First-principles data

When La2MgTiO6 (P21/c) (pH: 7) is calculated with a Pourbaix diagram (r2SCAN, with tabulated energies of ions and oxides), the ΔG_pbx (pH 7, 1.23 V) is 0.16 eV atom⁻¹, the fraction of non-O, non-H atoms dissolved or released as gas at pH 7 and 1.23 V is 75 % and the volume ratio of oxygen-containing solid products to the parent phase at pH 7 and 1.23 V is 0.3.
We ran a Pourbaix diagram (r2SCAN, with tabulated energies of ions and oxides) on A15 V3Ge (pH: 7) and found that its ΔG_pbx (pH 7, 1.23 V) is 6.73 eV atom⁻¹, its fraction of non-O, non-H atoms dissolved or released as gas at pH 7 and 1.23 V is 100 % and its volume ratio of oxygen-containing solid products to the parent phase at pH 7 and 1.23 V is 0.0.